Calculated properties

GW (G₀W₀@PBE) run on trigonal MgSe2Zn (P3m1), +2.25% uniaxial strain parallel to [0001] finished: theoretical band gap = 2.80 eV
BLYP run on tetragonal Pb2SeTe (P4/mmm), +0.75% uniaxial strain parallel to [110] finished: theoretical band gap = 0.33 eV [expt.: unstrained PbSe0.5Te0.5 (alloy, Fm-3m): band gap = 0.3 eV (300 K, optical gap)]
MS2 run on orthorhombic IrNiSi2 (Pmn2_1), +2.25% shear deformation between [100] and [001] finished: theoretical band gap = 0.00 eV
HSEsol run on YLuSi2O7 (C2) finished: theoretical band gap = 6.33 eV
LDA run on monoclinic GeSi9 (Cm) finished: theoretical band gap = 0.46 eV
PBE0@PBE run on trigonal Al3As2Sb (P3m1), +1.5% [1-100] uniaxial strain, lateral dimensions fixed finished: theoretical band gap = 1.59 eV
PBE run on tetragonal HfO6Pb2Ti (P4mm), at 10 gigapascals finished: theoretical band gap = 1.70 eV
WC run on InS, sheet finished: theoretical band gap = 1.59 eV
PBEsol run on tetragonal Ge4Si3Sn (P-4m2) finished: theoretical band gap = 0.18 eV
r2SCAN run on Ba2SnZrO6 (P4/mmm) finished: theoretical band gap = 3.01 eV [expt.: BaZr0.5Sn0.5O3 (alloy, Pm-3m): band gap = 4.2 eV (UV-vis diffuse reflectance at room temperature)]
PBEsol0 run on orthorhombic O9Pb3Ti2Zr (Pmm2), (001) in-plane biaxial strain of +2% finished: theoretical band gap = 4.08 eV
r2SCAN run on monoclinic N8Sc7Y (P2/m), (001) in-plane biaxial strain of -3% (remark: doubtful: so small a gap may close between the k-points) finished: theoretical band gap = 0.07 eV